First-principles data

Mg2HfBiO6 in R3, -2.4% biaxial strain in the (0001) plane; DFT (PBEsol); mean atomic volume: 12 A^3/atom
TaPtS2Te2 in P2/m, No. 10; rev-vdW-DF2; mean atomic volume: 23 A^3/atom
N2O in Pnma, at 8 GPa; PET-OMAD-S+D3(BJ) (machine-learned potential); mean atomic volume: 10 A^3/atom
GeSi13 in Cm, No. 8, uniaxial strain ε = -1.6% along [010]; Tersoff (force field); mean atomic volume: 20 A^3/atom
Zn2CdSe3 in Cmc2_1, No. 36; hybrid DFT (HSE06); mean atomic volume: 25 A^3/atom
SnZn2SeS2 in C2/m, No. 12; r2SCAN+rVV10; mean atomic volume: 22 A^3/atom
V5Ir in Cmmm, No. 65, under 4 GPa; DFT (r2SCAN); mean atomic volume: 13 A^3/atom
V2FeNi3 in P4/mmm, No. 123; DFT (LDA); mean atomic volume: 11 A^3/atom
HfAlCN in P3m1; DFT (r2SCAN); mean atomic volume: 11 A^3/atom
KAsHf2O6 in Amm2, No. 38, under 3 GPa; PET-MAD-S 1.6+D3(BJ) (machine-learned potential); mean atomic volume: 14 A^3/atom
Sn4Ge2Se3Te3 in P2/m, No. 10, +1% biaxial strain parallel to (001); PET-MAD-S 1.6 (machine-learned potential); mean atomic volume: 28 A^3/atom
carbon monoxide (CO) in Pnma, No. 62, under 0.5 GPa; HSE06+D3; mean atomic volume: 20 A^3/atom
In3GaTe2Se2 in R3m, +1.2% biaxial strain in the (0001) plane; PET-OMat-S+D3(BJ) (machine-learned potential); mean atomic volume: 31 A^3/atom
Lu3BiO6 in R-3, No. 148; SevenNet-0 (machine-learned potential); mean atomic volume: 15 A^3/atom
C10H4Br2N4S4 in P2_1/c, No. 14, under 3 GPa; r2SCAN+D4; mean atomic volume: 13 A^3/atom [experimental value: C10H4Br2N4S4 (P21/c) at ambient pressure: volume = 15.41 Å³/atom (296 K, diffraction)]
CoFe2Zn in P4mm, No. 99; MACE-MPA-0 (machine-learned potential); mean atomic volume: 12 A^3/atom
Pt4NiCu3 in P4/mmm, No. 123; DFT (r2SCAN); mean atomic volume: 13 A^3/atom
KB3S5 in P1, No. 1; PET-OMat-S (machine-learned potential); mean atomic volume: 22 A^3/atom
SnCd2HgS4 in I-42m, No. 121; PET-OMat-S (machine-learned potential); mean atomic volume: 28 A^3/atom
MnGa4 in Im-3m, No. 229; DFT (PBEsol); mean atomic volume: 17 A^3/atom
Ga2TeSe in P-3m1; rev-vdW-DF2; mean atomic volume: 28 A^3/atom
Ba3AlO4F in I4/mcm; DFT (r2SCAN); mean atomic volume: 17 A^3/atom
YbRuS3 in Pnma, No. 62; DFT (PBEsol); mean atomic volume: 17 A^3/atom
brownmillerite Sr2In2O5 in Ima2, +0.8% biaxial strain in the (100) plane; DFT (PBEsol); mean atomic volume: 16 A^3/atom [experimental value: unstrained Sr2In2O5 (Ima2): volume = 15.46 Å³/atom (diffraction)]
CuInSe2 in Ima2, C2 order; DFT (r2SCAN); mean atomic volume: 25 A^3/atom [experimental value: CuInSe2 (I-42d): volume = 24.24 Å³/atom (diffraction)]
Ni3In2Se2 in R-3m, No. 166, +2% biaxial strain parallel to (0001); MACE-MPA-0 (machine-learned potential); mean atomic volume: 18 A^3/atom
SrIn4Ge3 in P4/mmm, No. 123; SevenNet-0 (machine-learned potential); mean atomic volume: 27 A^3/atom
SeO2Cl2 in Fdd2, No. 43, under 2 GPa; BLYP+D3(BJ) (remark: doubtful: it relaxed to a cell whose proportions differ from the given one's by over 8%); mean atomic volume: 20 A^3/atom
Li4CdN2 in C2/m, No. 12, -2.4% biaxial strain parallel to (0001); DFT (r2SCAN); mean atomic volume: 10 A^3/atom
YSc2Hf3C5N in P1, No. 1; PET-OMAD-S (machine-learned potential); mean atomic volume: 13 A^3/atom
Nb6V5Ni in Immm, No. 71; DFT (PBEsol); mean atomic volume: 15 A^3/atom
xenon (Xe) in P6_3/mmc, No. 194; HSE06+D3; mean atomic volume: 72 A^3/atom